Simulation summary

## Sr2ZrPbO6 [P4/mmm]
DFT (PBE) results
calculated density: 6.277 g/cm³
nearest-neighbor distance averaged over all atoms: 2.266 Å
lattice parameter a: 5.962 Å
lattice constant c: 4.239 Å
mean distance between the strontium site and the 12 closest atoms: 2.987 Å

## Pb4Zn4S3Te5 [P3m1]
MACE-MPA-0 (machine-learned potential) results
remark: without LO-TO splitting
highest Γ-point phonon frequency: 255 cm⁻¹

## Be12Ni [I4/mmm]
DFT (PBEsol) results
atomic volume: 8.1 Å³/atom

## CuS [F-43m]
DFT-LDA results
E_form: -0.31 eV atom⁻¹
experiment: CuS (P63/mmc): formation enthalpy -53.1 kJ/mol (298 K)

## Sc4InBN6 [P3m1]
r2SCAN meta-GGA results
E_form: -1.21 eV atom⁻¹

## cubic BaZrO3, initially P4mm
DFT (PBEsol) results
E_form: -3.40 eV atom⁻¹
experiment: formation enthalpy -1779.5 kJ/mol (298 K)

## K3TaNb2O9 [Cm]
WC results
calculated electronic band gap: 2.01 eV

## NaSnN [P63mc]
HSE06 hybrid DFT results
calculated Eg (direct): 2.230 eV

## BaCuTiO4 [I4mm], at p = 6 GPa
DFT (PBEsol) results
dilatation ΔV/V: -3.655 %

## tetragonal WSi2 [I4/mmm], +2% uniaxial strain along [001]
DFT (PBEsol) results
remark: without LO-TO splitting
highest Γ-point phonon frequency: 418 cm⁻¹
experiment: WSi2 (I4/mmm): highest zone-centre phonon 450 cm⁻¹ (film, Raman scattering)

## Mg2CuZnO4 [P4mm]
MACE-MPA-0 (machine-learned potential) results
G_VRH: 63.91 GPa
Hill-averaged Young's modulus: 169.2 GPa
C11: 290.2 GPa
C12: 83.07 GPa
C13: 137.9 GPa
C33: 170.5 GPa

## InGaO3 [C2/m]
HSE06@PBE results
calculated Eg (direct): 3.029 eV
experiment: band gap 3.3 eV (β-Ga2O3 type, approximate)

## SnGeSi2O8 [Immm]
DFT (PBE) results
harmonic mean of the directional hole effective masses: 1.411 m0

## MnSeTe [P21/c], uniaxial strain ε = +2.4% along [001]
DFT (PBEsol) results
lattice parameter a: 6.089 Å
b-axis lattice constant: 6.154 Å
lattice constant c: 6.385 Å
calculated density: 7.283 g/cm³
nearest-neighbor distance averaged over all atoms: 2.473 Å
min. Te–1NN distance: 2.527 Å

## Ag2GaAlS4 [I-4]
DFT (PBE) results
electron effective mass m*: 0.18 m0

## Al3Ir [P63/mmc]
r2SCAN meta-GGA results
atomic volume: 14.3 Å³/atom

## YSc3O6 [R3]
AM05 results
calculated Eg (direct): 4.310 eV

## SrZrPt4 [F-43m]
PET-OMat-S (machine-learned potential) results
lowest zone-centre optic mode frequency (negative when imaginary): 29.52 cm⁻¹

## HfGeSi2O8 [Pmmm]
DFT (PBE) results
atomic volume: 9.8 Å³/atom

## φ-AgIn2, -0.8% biaxial strain parallel to (001)
r2SCAN meta-GGA results
calculated density: 8.380 g/cm³
nearest-neighbor distance averaged over all atoms: 2.929 Å

## MgZnF4 [Cmmm], -1.5% biaxial strain parallel to (001)
HSE06@PBE results
calculated electronic band gap: 7.66 eV

## L12 Pt3Mn, ferromagnetic order
r²SCAN+rVV10 results
net magnetization: 1.16 μB/atom
experiment: Pt3Mn (Cu3Au type, Pm-3m): saturation moment per atom 1.03 μB (77 K)

## GeSiC2 [P-4m2], -0.75% biaxial strain parallel to (001)
GLLB-SC results
calculated Eg (direct): 2.919 eV

## hexagonal close-packed Ni
DFT (PBE) results
DOS within ~0.2 eV of EF: 2.088 states/eV per atom
average band velocity magnitude at EF: 1.907 10⁵ m/s
DOS spin polarization near EF: -83.39 %
largest single-site spin moment (m_max): 0.620 Bohr magnetons
experiment: Ni (Fm-3m): ordered moment 0.62 μB (for Ni, neutron scattering)